First-principles data

[MS2] C15 ZrCo2 (Fd-3m, No. 227): volume = 14 Å³/atom; vs experimental value: volume = 13.89 Å³/atom (diffraction)
[revPBE+D3] Mn3Sn (P63/mmc, No. 194): formation energy = 0.0 eV/atom
[B3LYP] ZrSe3 (P21/m) (remark: it relaxed far from the starting structure): calculated band gap = 1.9 eV; vs experimental value: band gap = 1.1 eV (single crystal, 295 K, optical absorption)
[HSEsol] α-tungsten monoboride (I41/amd, No. 141): bulk modulus = 385 GPa; vs experimental value: bulk modulus = 381 GPa (powder, radial X-ray diffraction in a diamond anvil cell to 36 GPa)
[B3LYP] α-MoSi2 (I4/mmm): formation energy = -0.2 eV/atom; vs experimental value: formation enthalpy = -131 kJ/mol (298 K, thermochemical tables)
[HSE06] Cd4As2Br3 (Pa-3, No. 205), after r2SCAN+rVV10 structural relaxation: calculated band gap = 1.9 eV
[PBE0] Re2C (P63/mmc, No. 194): isotropic shear modulus = 305 GPa, isotropic Young's modulus = 747 GPa, isotropic Poisson's ratio = 0.225, elastic constant C11 = 814 GPa, elastic constant C12 = 252 GPa, elastic constant C13 = 222 GPa
[rVV10] lithium nickel phosphate (LiNiPO4) (Pnma, No. 62): spin moment of Ni = 1.56 μB; vs experimental value: ordered moment = 2.2 μB (for Ni, give or take 0.2, at 5 K, by neutron diffraction, on a single crystal)
[optB86b-vdW] Bi2Ga4O9 (Pbam, No. 55): lattice constant a = 7.947 Å, lattice constant b = 8.384 Å, lattice constant c = 5.954 Å; vs experimental value: a = 7.934, b = 8.301, c = 5.903 Å (four-circle X-ray diffraction, on the paper's own axes)
[HSE06] ScAg2 (I4/mmm, No. 139): formation energy = -0.3 eV/atom
[r²SCAN] tetragonal scheelite BVO: electronic permittivity = 6.46
[vdW-DF3-opt2] cubic barium tin oxide: elastic constant C33 = 276 GPa, elastic constant C44 = 95.6 GPa, elastic constant C66 = 95.6 GPa
[r²SCAN] alpha-VIr (Cmmm): cohesive energy = 6.48 eV per atom
[BEEF-vdW, with its ensemble's spread] hexagonal Mn5Si3 (P63/mcm): formation energy = -0.4 eV/atom; vs experimental value: formation enthalpy = -200.83 kJ/mol (298 K)
[PBEsol] normal spinel magnesium aluminum oxide: formation energy = -3.0 eV/atom; vs experimental value: formation enthalpy = -549.5 kcal/mol (spinel, 298.15 K, activity-corrected Al-Mg melt equilibrium)
[optB86b-vdW] Ba2Cu3O4Cl2 (I4/mmm): volume = 19 Å³/atom; vs experimental value: volume = 19.10 Å³/atom (diffraction)